First-principles data

Within MACE-MPA-0 (machine-learned potential), Li5PSe [P4/mmm] is found to have a formation energy of -0.88 eV/atom.
Within N12-SX, CsTlHg2Sb2 (cesium thallium mercury antimonide) [P-3m1] is found to have a theoretical band gap of 0.00 eV.
C2N4O4S3 [C2/c] (pressurized to 4.5 GPa) was studied in r2SCAN+D3(BJ), where its hole mass (harmonic mean over directions) equals 1.917 m_e.
Within r2SCAN+rVV10, Hf2PtSe3Te3 [Cm] is found to have a theoretical band gap of 0.46 eV.
Within PET-OMAD-S (machine-learned potential), permingeatite (Cu3SbSe4) (biaxial ε_∥ = -2.25%, (110) plane) is found to have a volume of 21.7 Å³/atom. In the lab, unstrained Cu3SbSe4 (I-42m) shows a volume of 22.59 Å³/atom (diffraction).
HfRh4In2Si [P4/mmm] (-2% biaxial strain in the (001) plane) was studied in HSEsol, where its theoretical band gap equals 0.00 eV.
Within r2SCAN, TiSiP [P4/nmm] (+1% uniaxial strain parallel to [110]) is found to have a mean transverse strain of -0.134 %.
C2H5NO2 [P1] (pressurized to 4 GPa) was studied in HSE06+BSE, where its binding energy of the lowest direct exciton equals 3.089 eV, its energy of the lowest bright exciton equals 5.973 eV and its refractive index at 589 nm with excitons equals 1.768.
Pb2SnTiO6 [Fm-3m] was studied in PBEsol, where its volume equals 12.8 Å³/atom.
Rb2SnClBr5 [I4mm] was studied in rev-vdW-DF2, where its theoretical band gap equals 1.03 eV.
VNi5As (vanadium nickel arsenide) [P4/mmm] was studied in LDA, where its volume equals 11.5 Å³/atom.
Within HSE06, ordered GaAs0.2Sb0.8 [I-4] (biaxial ε_∥ = -0.75%, (110) plane) is found to have a lattice constant c of 5.998 Å, a density of 5.542 g/cm³, a mean distance to the nearest neighbour of 2.554 Å, a shortest distance from Ga to its first shell of neighbours of 2.472 Å, a longest distance from Ga to its first shell of neighbours of 2.653 Å and a strain normal to the (110) plane of 0.472 %.